First-principles data

| formula | symmetry | case | experimental value | theory | remark | result |
|---|---|---|---|---|---|---|
| WZ aluminium arsenide | - | +2% biaxial strain in the (0001) plane | unstrained AlAs (F-43m): band gap = 2.16 eV | revPBE+D3(BJ) | - | calculated energy band gap 1.54 eV |
| HgZnTe2 | R3m | - | - | PBE | without LO-TO splitting | ω_max(Γ) 162 cm-1 |
| orthorhombic Sc2AlN3 (scandium aluminum nitride) | Immm, #71 | - | - | GW (G₀W₀@PBE) | - | calculated direct gap Eg,dir 2.749 eV |
| SnZr2SiO8 | Cmm2 | - | - | rigid-ion Morse (force field) | - | lowest ω_opt(Γ) (< 0 if imaginary) 165.0 cm-1 |
| Cd8SSe7 | Pm | +4.5% shear strain between [100] and [001] | - | PET-OMAD-S+D3(BJ) (machine-learned potential) | - | strain energy per atom 2.080 meV/atom; tangential stress 0.547 GPa |
| WMo | Ama2 | - | - | PBE | - | density of states within about 0.2 eV of the Fermi energy 0.489 states/eV per atom |
| tetragonal yttrium orthoniobate | P-4m2, #115 | at 3 GPa | - | PBEsol | doubtful | me* 0.60 m_e |
| stishovite (SiO2) | P42/mnm | +4.5% shear strain between [001] and [110] | - | PBE | - | strain energy per atom 11.68 meV/atom; tangential stress 10.33 GPa |
| tetragonal GaBP2 | P-4m2, #115 | at 10 GPa | - | PBEsol | - | (V − V0)/V0 -7.092 % |
| orthorhombic intermetallic TaMo4 | Fmmm, #69 | - | - | PBE | - | density of states within about 0.2 eV of the Fermi energy 0.531 states/eV per atom |
| monoclinic SnSiGe | Cm, #8 | +0.8% biaxial strain in the (100) plane | - | SevenNet-l3i5 (machine-learned potential) | - | V/N 26.1 A^3/atom |
| rhombohedral InGaTe2 (indium gallium telluride) | R3m, #160 | - | - | PBE+D3(BJ) | - | D_calc 5.625 g cm⁻³; mean nearest-neighbor separation 2.697 Å; unit-cell edge length a 4.197 Å; lattice constant c 25.53 Å; average of the 3 shortest interatomic distances from the Te site 2.775 Å |
| rhombohedral Mg2AsI | R3m, #160 | +3% biaxial strain in the (0001) plane, other dimensions held | - | PBE+D3(BJ) | - | strain energy per atom 14.51 meV/atom; mean in-plane normal stress in the tension-positive convention 2.355 GPa |
| orthorhombic carbon dioxide | Ima2, #46 | - | - | PBEsol | - | maximum first-shell bond length around carbon 1.406 Å |
| tetragonal FeLaPS | P4/nmm, #129 | - | - | PBEsol | - | density of states within about 0.2 eV of the Fermi energy 0.552 states/eV per atom |
| B2 RhY | Pm-3m, #221 | - | - | SCAN | - | density of states within about 0.2 eV of the Fermi energy 0.533 states/eV per atom; mean Fermi speed 5.247 10⁵ m/s |
| L12 Ni3Fe | Pm-3m, #221 | +1.5% uniaxial strain along [001] | unstrained Ni3Fe (Pm-3m): ordered moment = 3 μB (for Fe, ordered alloy, approximate value, neutron scattering) | r2SCAN | - | density of states at the Fermi level 0.622 states/eV per atom; mean Fermi speed 3.858 10⁵ m/s; spin polarisation near the Fermi level -58.49 %; max. atomic spin moment ms 3.188 μ_B; strain energy per atom 1.232 meV/atom; uniaxial stress σ (positive in tension) 2.651 GPa |
| cubic ZrNbF6 (zirconium niobium fluoride) | Fm-3m, #225 | on the lattice of ZrVF6 | - | r2SCAN | - | mean nearest-neighbor separation 2.033 Å; average of the 6 shortest interatomic distances from the Nb site 2.042 Å |
| rhombohedral V4MoN5 (vanadium molybdenum nitride) | R-3m, #166 | - | - | PBE | - | V/N 9.0 A^3/atom |
| orthorhombic CuPS2 | Pnma, #62 | - | - | MACE-MPA-0 (machine-learned potential) | doubtful: it includes the strain energy of another functional's geometry | formation energy per atom -0.10 eV per atom |
| Ti3CN2 | Immm | +2.4% biaxial strain in the (010) plane, other dimensions held | - | r2SCAN | - | mean nearest-neighbor separation 2.131 Å; shortest center-to-vertex distance in the C coordination polyhedron 2.131 Å; maximum first-shell bond length around carbon 2.160 Å |
| trigonal Ga2AsSb | P3m1, #156 | - | - | PET-MAD-S 1.6 (machine-learned potential) | - | lowest ω_opt(Γ) (< 0 if imaginary) 56.30 cm-1 |
| orthorhombic MgSiN2 | Pna21 | +1% uniaxial strain along [100] | MgSiN2 (Pna21): a = 5.272, b = 6.473, c = 4.986 Å (300 K, time-of-flight neutron powder diffraction, on the paper's own axes); unstrained MgSiN2 (Pna21): density = 3140 kg/m³, or 3.14 g/cm³ (ceramic, 300 K) | PBE | - | unit-cell edge length a 5.362 Å; lattice parameter b 6.467 Å; lattice constant c 5.023 Å; D_calc 3.066 g cm⁻³; mean nearest-neighbor separation 1.837 Å; shortest center-to-vertex distance in the N coordination polyhedron 1.745 Å |
| trigonal MgZn2O3 (magnesium zinc oxide) | P3m1, #156 | +1.2% biaxial strain in the (0001) plane | - | PBEsol | - | ε⊥ (normal to the (0001) plane) -1.344 % |
| orthorhombic AuSbSn2O6 | Pmm2, #25 | - | - | HSE06@PBE | - | calculated direct gap Eg,dir 2.155 eV |
| HfMn4Al8 | I4/mmm | +2.25% shear strain between [110] and [001] | - | PBE | - | mean nearest-neighbor separation 2.540 Å; shortest center-to-vertex distance in the Al coordination polyhedron 2.488 Å; maximum first-shell bond length around aluminum 3.193 Å |
| C3Si | P-4m2 | - | - | PET-OMAD-S (machine-learned potential) | - | formation energy per atom 0.39 eV per atom |
| monoclinic ZrHf2Se3Te3 | Cm, #8 | -1% uniaxial strain along [010] | - | PBE+D3(BJ) | - | maximum first-shell bond length around hafnium 2.882 Å; mean ε_trans 0.210 % |
| CoF3 | R-3c | +3.6% shear strain between [11-20] and [0001] | - | PBEsol | - | calculated energy band gap 0.00 eV |
| monoclinic ZrTa3Si4 (zirconium tantalum silicide) | Pm, #6 | - | - | PET-MAD-S 1.6 (machine-learned potential) | - | V/N 15.6 A^3/atom |
| rhombohedral CdPb4SeTe4 | R3m, #160 | - | - | GFN1-xTB (tight binding) | - | V/N 29.1 A^3/atom |
| orthorhombic LiPdSi2 (lithium palladium silicide) | Cmcm, #63 | - | - | rev-vdW-DF2 | doubtful: it includes the strain energy of another functional's geometry | formation energy per atom -0.28 eV per atom |